First-principles data

- Cu$_2$Pd (space group C2/m), uniaxial [100] strain of +2.4%, laterally clamped: r2SCAN density of states within about 0.2 eV of the Fermi level 0.321 states/eV per atom, energy relative to the unstrained cell 5.188 meV/atom, uniaxial stress, positive in tension 5.239 GPa
- strontium hafnate (space group R3c), in the unit cell of CaHfO$_3$: HSE06 calculated smallest direct gap 5.966 eV; vs observed: SrHfO3 (Pnma): band gap 6.1 eV (film, spectroscopic ellipsometry)
- Co5Pt (space group Cmmm): r2SCAN calculated band gap 0.0 eV
- cesium hydrogen sulfide (space group P2$_1$/m): rSCAN calculated smallest direct gap 3.525 eV
- ordered AlSb$_{0.25}$As$_{0.75}$ (space group P2$_1$): PBEsol (remark: doubtful: differences from other cells or methods may come from unequal k-meshes, smearings or other settings) highest zone-centre vibration of the computed cell 340.2 cm⁻¹
- ZnPdPtSc (space group I$\bar{4}$m2): MACE-MPA-0 (machine-learned potential) lowest optical phonon at the zone centre (negative if imaginary) 98.11 cm⁻¹
- Li$_6$Cl$_2$IBr$_3$ (space group P1): r2SCAN mean electron mass 0.43 m_e
- TiZn$_6$O$_8$ (space group Fm$\bar{3}$m), -1.5% uniaxial strain parallel to [111]: r2SCAN calculated band gap 2.1 eV
- PtGeSi (space group Imm2): vdW-DF-cx energy of formation -0.1 eV/atom
- Ag2SnSb (space group Fm-3m): PBEsol lowest optical phonon at the zone centre (negative if imaginary) 71.38 cm⁻¹
- BiMgCa (space group I4/mmm): LDA (VWN) density of states within about 0.2 eV of the Fermi level 0.247 states/eV per atom
- Ti4N2PSe (space group P-6m2): PBEsol bulk modulus 197 GPa